DFT results

## Ca2AsN3 (space group Cmc2_1)
PBEsol results
volume per atom: 15.0 Å3/atom

## Al6C3N2 (space group R-3m), at 3 GPa
SCAN+rVV10 results
volume per atom: 10.9 Å3/atom
experiment: Al6C3N2 (R-3m) at ambient pressure: volume 11.08 Å³/atom (diffraction)

## Ni2Ge (space group P6_3/mmc), -1.6% uniaxial strain along [11-20]
PBEsol results
volume per atom: 11.4 Å3/atom

## Bi5PbHg2 (space group Cm), +0.8% biaxial strain in the (010) plane
PBEsol results
volume per atom: 29.3 Å3/atom

## AlGaZnS4 (space group I-4), at 2 GPa
LDA results
volume per atom: 19.1 Å3/atom

## Bi2CN2O2 (space group P-3m1)
SevenNet-l3i5 (machine-learned potential) results
volume per atom: 15.8 Å3/atom

## Ga3Ni10Eu (space group Fmm2)
PBE+U results
volume per atom: 13.3 Å3/atom

## In2AgAu2Pt (space group R3m)
HSE06 results
volume per atom: 21.4 Å3/atom

## InNi2MnN (space group P4/mmm)
PBEsol results
remark: doubtful
volume per atom: 11.4 Å3/atom

## CdPb3Te4 (space group R-3m), +2.4% biaxial strain in the (0001) plane
GFN1-xTB (tight binding) results
volume per atom: 30.2 Å3/atom

## SnZnSe2 (space group P4/mmm)
PBEsol results
volume per atom: 22.4 Å3/atom

## CuAgCl6 (space group R-3)
PBEsol results
volume per atom: 21.7 Å3/atom